Calculations on A15 V3Ir (Pm-3n) with PET-MAD-S 1.6 (machine-learned potential) yield a ΔE_f of -0.55 eV/atom. Calculations on ilmenite CdSnO3 (R-3) with GGA-PBEsol yield an atomic volume of 13.1 Å^3/atom. Calculations on PdPtNi2Si4 (Pm) (+4.5% uniaxial strain along [010], other dimensions held) with r²SCAN yield a mean distance to the closest neighbouring atom of 2.373 angstrom, a shortest Si nearest-neighbour distance of 2.358 angstrom and a longest center-to-vertex distance in the Si coordination polyhedron of 2.796 angstrom. Calculations on tetragonal CoAgAl (I4mm) (+0.8% axial strain in the [001] direction) with rev-vdW-DF2 yield an atomic volume of 13.9 Å^3/atom. Calculations on K4ZnP2 (R-3m) with GGA-PBE yield a density of 1.925 g/cc, a mean distance to the closest neighbouring atom of 2.852 angstrom, a unit-cell edge length a of 5.675 angstrom, a cell length c of 26.32 angstrom and an average nearest-neighbor distance at the 2-coordinate Zn site of 2.223 angstrom. When K4ZnP2 (R-3m) is measured, a = 5.664 Å (single crystal, single-crystal X-ray diffraction). With LAK, we obtain for tetragonal ordered GeSe0.5Te0.5 (P4/mmm) (at 2 GPa) an atomic volume of 25.3 Å^3/atom. With GGA-PBEsol, we obtain for tetragonal ordered Mn3Sn0.5Ge0.5 (P4/mmm) (remark: not the ground state) an electronic density of states near the Fermi level (within about 0.2 eV) of 1.125 states/eV per atom, a spin polarisation in the vicinity of the Fermi level of 0.55 % and a highest spin magnetic moment among all atomic sites of 2.107 μ_B. With GGA-PBE, we obtain for Ti3C2Ge (P63/mmc) (+2.4% biaxial strain in the (0001) plane, other dimensions held) a calculated E_gap of 0.00 eV. When unstrained Ti3C2Ge (MAX phase, P63/mmc) is measured, the band gap is 0 eV (a metal, no gap).